DFT results

Compound  Symmetry  Case  observed  Theory  Calculated lowest direct band-gap energy E_dir [eV]
InGa2P3  P3m1  -  -  HSE06@PBE  1.522
theta-aluminium oxide  -  -  Al2O3 (corundum (alpha), R-3c): optical gap = 8.8 eV (300 K, optical spectroscopy)  r²SCAN  5.955
orthorhombic ordered Ba0.5Sr0.5ZrO3  Pmm2  under biaxial strain of +0.75% in the (001) plane  -  HSEsol  4.976
monoclinic Ge2HfN4  Pm  (010) plane strained biaxially by +4.5%, remaining dimensions unchanged  -  HSE06@PBE  2.197
tetragonal Al3YLa2O9  P4/mmm  (001) plane strained biaxially by +1.5%, remaining dimensions unchanged  -  PBEsol  3.326
monoclinic VTaO5  Pm  at p = 4.5 GPa  -  HSE06  2.747
tetragonal ordered Ti0.5Zr0.5O2  I-4m2  -  Ti0.5Zr0.5O2 (alloy, Pbcn): band gap = 3.65 eV (diffuse reflectance at room temperature)  PBE0  4.717
Bi3Se4Br  C2/m  +0.8% uniaxial strain along [010]  -  PBEsol  0.926